Calculated properties

Formula & Space group & Case & Theory & Remark & E$_{vac}$ − E$_{VBM}$ (semilocal DFT) [eV] & Semilocal EA [eV] & expt. \\
\hline
monoclinic AsGaO$_4$ & P2/c & (110) facet & r²SCAN+rVV10 & - & 9.02 & 6.52 & - \\
InPSe2S2 & P1 & (110) surface & r²SCAN+rVV10 & from the mean of two unlike faces & 6.79 & 4.59 & - \\
perovskite BiO$_3$Sr & - & (010) facet, against: water & r²SCAN & - & 4.87 & 4.15 & - \\
CsSi3BP4 & P2_1/m, #11 & (001) facet, against: Si & r²SCAN+rVV10 & - & 1.54 & -0.12 & - \\
monoclinic F$_4$O$_4$TeZn$_3$ & P2/c & (010) facet & r²SCAN+rVV10 & about 0.3 eV more on a face of like energy & 7.84 & 5.73 & - \\
monoclinic Cs$_7$SbTe$_2$ & P2$_1$/m & (001) facet & r²SCAN+rVV10 & - & 1.53 & 0.84 & - \\
Li2CdSiSe4 & I-42m & (001) surface, against: water & r²SCAN+rVV10 & about 1.3 eV more on a face of like energy & 4.80 & 2.29 & - \\
triclinic BiScO$_4$ (bismuth scandium oxide) & P$\bar{1}$ & (11$\bar{2}$) facet & r²SCAN+rVV10 & about 1.2 eV less on a face of like energy & 7.79 & 6.67 & - \\
LaAgO2 & R-3m & (01-12) surface, against: InP & r²SCAN & - & 5.18 & 1.87 & - \\
triclinic Al$_4$Se$_{11}$Si$_2$Te$_3$Tl$_8$ & P1 & (01$\bar{1}$) facet & r²SCAN+rVV10 & - & 4.47 & 2.88 & - \\
orthorhombic CLaNaO$_4$ & Pnma & (001) facet & r²SCAN+rVV10 & - & 5.16 & 0.44 & - \\
orthorhombic ordered Mg$_{0.5}$Zn$_{0.5}$O & Pmc2$_1$ & (010) facet, atoms: as cut & r²SCAN+rVV10 & - & 6.06 & 3.44 & - \\
orthorhombic TiO$_2$ (titanium oxide) & Pmmn & (001) facet & r²SCAN+rVV10 & - & 8.71 & 5.24 & TiO2 (P42/mnm): ionisation energy 7.36 eV (single crystal, (001) face, photoelectron spectroscopy); TiO2 (phase not stated): electron affinity 3.9 eV \\
monoclinic PbHfTi$_2$O$_8$ (lead hafnium titanium oxide) & C2/c & (010) facet & r²SCAN+rVV10 & - & 7.82 & 5.29 & - \\
tetragonal ordered Mg$_{0.5}$Hg$_{0.5}$S & P$\bar{4}$m2 & (001) facet & r²SCAN+rVV10 & - & 6.43 & 5.48 & - \\
monoclinic ClHHgOSe$_8$Zn$_8$ & P2$_1$/m & (001) facet & r²SCAN+rVV10 & - & 6.89 & 5.51 & - \\
orthorhombic ordered Mg$_{0.75}$Cd$_{0.25}$Se & Pmn2$_1$ & (010) facet, against: water & r²SCAN+rVV10 & about 0.4 eV less on a face of like energy & 6.57 & 3.73 & - \\
LiLa3GeS7 & P63 & (10-10) surface, against: water & r²SCAN+rVV10 & about 1.0 eV less on a face of like energy & 5.95 & 3.67 & - \\
trigonal FHOZn & P$\bar{3}$m1 & (0001) facet & r²SCAN+rVV10 & - & 8.63 & 4.97 & - \\
Zn2GeO4 & P4122 & (001) surface & r²SCAN+rVV10 & - & 6.44 & 4.00 & - \\
monoclinic Na$_3$BiO$_4$ (sodium bismuth oxide) & P2/c & (10$\bar{1}$) facet, against: water & r²SCAN+rVV10 & - & 5.60 & 3.94 & - \\
cubic ordered Ba$_{0.75}$Sr$_{0.25}$Te & Pm$\bar{3}$m & (100) facet & r²SCAN+rVV10 & - & 4.54 & 2.70 & - \\
cubic BaO$_6$SrTeZn & F$\bar{4}$3m & (111) facet, against: water & r²SCAN+rVV10 & from the mean of two faces 0.5 eV apart; about 1.4 eV more on a face of like energy; the crystal distorts in a learned potential & 5.26 & 3.37 & - \\
triclinic Al$_2$S$_5$SiTe$_2$Tl$_4$ & P$\bar{1}$ & (10$\bar{2}$) facet & r²SCAN+rVV10 & - & 4.41 & 3.44 & - \\